MoSeTe (R3m) by PET-OMat-S+D3(BJ) (machine-learned potential) → bulk modulus 55 GPa
MgAuSb (F-43m) by PBEsol → bulk modulus 80 GPa
carbon (C) (Fd-3m), at 3 GPa by PET-OMAD-S (machine-learned potential) → bulk modulus 436 GPa [measured: C (cubic, Fd-3m) at ambient pressure: bulk modulus = 442 GPa (298 K)]
magnesium germanium nitride (MgGeN2) (R-3m), +1.6% uniaxial strain along [0001] by PBEsol → bulk modulus 187 GPa
TlBiSe2 (C2/m) by PET-OMAD-S (machine-learned potential) → bulk modulus 39 GPa [measured: TlBiSe2 (R-3m): bulk modulus = 35.1 GPa (powder, equation of state under pressure)]
ordered Ga0.5Al0.5P (R3m) by PBEsol → bulk modulus 86 GPa
K2CaMgF6 (Fm-3m) by PET-MAD-S 1.6 (machine-learned potential) → bulk modulus 64 GPa
SrMg2Si2 (P-3m1) by PET-OMAD-S (machine-learned potential) → bulk modulus 39 GPa
WMoCSi (Pmm2) by PET-OMat-S (machine-learned potential) → bulk modulus 242 GPa
HfSnC2 (P-4m2) by vdW-DF-cx → bulk modulus 136 GPa
NbIr3 (Pm-3m) by PBEsol → bulk modulus 347 GPa
HfNi2Si2 (Fmmm) by PET-OMAD-S (machine-learned potential) → bulk modulus 176 GPa